DFT results

Experiment gives unstrained SrO (Fm-3m) a band gap of 5.7 eV.
Task: estimate the DFT-LDA result for rock salt SrO (+2.25% biaxial strain in the (001) plane).
Answer: calculated band gap 2.93 eV

In experiments on unstrained AlN (P63mc), the band gap is 6.28 eV.
Q: What does PW91 give for wurtzite AlN in P63mc (-1.5% biaxial strain in the (0001) plane)?
A: The calculated band gap is 4.52 eV.

Q: What does GW (G0W0@PBEsol) give for NaPF6 in Fm-3m (+4.5% biaxial strain in the (001) plane)?
A: The calculated band gap is 12.33 eV.

Experiment gives SrS (Fm-3m) a band gap of 4.1 eV (298 K).
Task: estimate the WC result for rock salt SrS.
Answer: calculated band gap 2.31 eV

In the lab, unstrained LiGaO2 (Pna21) shows a band gap of 5.6 eV (powder, optical band gap).
Task: estimate the WC result for alpha-LiGaO2 in #166 (on the lattice of LiRhO2).
Answer: calculated band gap 3.05 eV

Q: What does PBE0@PBE give for dolomite (CaMgC2O6)?
A: The calculated band gap is 8.06 eV.

Experiment gives GaAs (F-43m) a band gap of 1.42 eV (300 K, bulk).
Task: estimate the DFT (PBE) result for cubic GaAs.
Answer: calculated band gap 0.15 eV

In experiments on RbBr (Fm-3m), the band gap is 7.4 eV (rocksalt).
Task: estimate the PBE+D4 result for rock salt RbBr in #225.
Answer: calculated band gap 4.20 eV

Q: What does PBE0 give for SiSn in P63mc?
A: The calculated band gap is 1.51 eV.

Measurements on CdIn2Se4 (I-4) find a band gap of 1.3 eV (β, indirect, absorption edge).
Task: estimate the PBE0@PBE result for β-CdIn2Se4 in #82.
Answer: calculated band gap 2.34 eV

Task: estimate the DFT (PBEsol) result for HfMoN2 in P-6m2.
Answer: calculated band gap 0.00 eV

As measured, unstrained GeO2 (rutile, P42/mnm) has an optical gap of 5.35 eV (direct-allowed transition).
Q: What does GW (G0W0@PBEsol) give for rutile GeO2 in P42/mnm (+1.5% biaxial strain in the (001) plane)?
A: The calculated band gap is 3.47 eV.

Q: What does HSE06@PBE give for trigonal CaMg2Sb2 in #164?
A: The calculated band gap is 1.32 eV.

Q: What does GW (G0W0@PBEsol) give for trigonal ScYGaN3 in #156?
A: The calculated band gap is 1.60 eV.

Q: What does optB88-vdW give for YLuPt2Sb2 in P-4m2?
A: The calculated band gap is 0.19 eV.

Task: estimate the vdW-DF-cx result for ZrNbMoC2 in R3m.
Answer: calculated band gap 0.00 eV

In experiments on unstrained GeTe (R3m), the optical gap is 0.5 eV.
Q: What does B3PW91 give for alpha-GeTe in #160 (-1.2% biaxial strain in the (0001) plane)?
A: The calculated band gap is 1.06 eV.

Q: What does AM05 give for CsCl-type RhAl (at 3 GPa)?
A: The calculated band gap is 0.00 eV.

Task: estimate the DFT-LDA result for tetragonal IrPtNiAl3 in #99.
Answer: calculated band gap 0.00 eV

Task: estimate the HSE06@PBE result for trigonal AlBP2 in #156.
Answer: calculated band gap 1.09 eV

When BAs (zincblende, F-43m) at ambient pressure is measured, the band gap is 1.82 eV.
Task: estimate the HSE06@PBE result for cubic BAs in F-43m (at 10 GPa).
Answer: calculated band gap 1.77 eV

As measured, Mg0.5Zn0.5O (alloy) has a band gap of 4.5 eV (film).
Q: What does GW (G0W0@PBE) give for trigonal MgZnO2 in #156?
A: The calculated band gap is 3.52 eV.

Task: estimate the DFT (PBEsol) result for cubic Lu3TiH8 in #221.
Answer: calculated band gap 0.00 eV

Experimentally, unstrained BN (cubic, F-43m) has a band gap of 6.4 eV.
Q: What does DFT (PBE) give for c-BN (+1% biaxial strain in the (110) plane)?
A: The calculated band gap is 4.37 eV.

Measurements on In0.5Al0.5P (zincblende random alloy, F-43m) find a smallest direct gap of 2.6 eV (film, low-temperature optical absorption).
Q: What does DFT (PBE) give for trigonal InAlP2 in #156 (on the lattice of GaAlP2)?
A: The calculated band gap is 1.35 eV.

As measured, unstrained SiC (3C, F-43m) has a band gap of 2.39 eV (298 K).
Task: estimate the PBE+D3(BJ) result for 3C-SiC in #216 (-2.4% uniaxial strain along [110]).
Answer: calculated band gap 1.09 eV

Measurements on unstrained Ti2CGe (P63/mmc) find a band gap of 0 eV (a metal, no gap).
Q: What does LDA (VWN) give for MAX-phase Ti2CGe (-1.5% uniaxial strain along [0001])?
A: The calculated band gap is 0.00 eV.

Q: What does PBEsol0 give for cubic perovskite CsCaF3?
A: The calculated band gap is 9.94 eV.

Task: estimate the DFT (PBEsol) result for tetragonal Sc2InN3 in #139 (+2.4% uniaxial strain along [001], other dimensions held).
Answer: calculated band gap 0.44 eV

Task: estimate the HSE06@PBE result for cubic Cs2AgSbCl6 (+1.2% biaxial strain in the (111) plane).
Answer: calculated band gap 2.27 eV

Q: What does HSE06@PBE give for rhombohedral BGaP2 in #160?
A: The calculated band gap is 1.09 eV.

Q: What does r2SCAN meta-GGA give for tetragonal Mo2TaWN2 in #99?
A: The calculated band gap is 0.00 eV.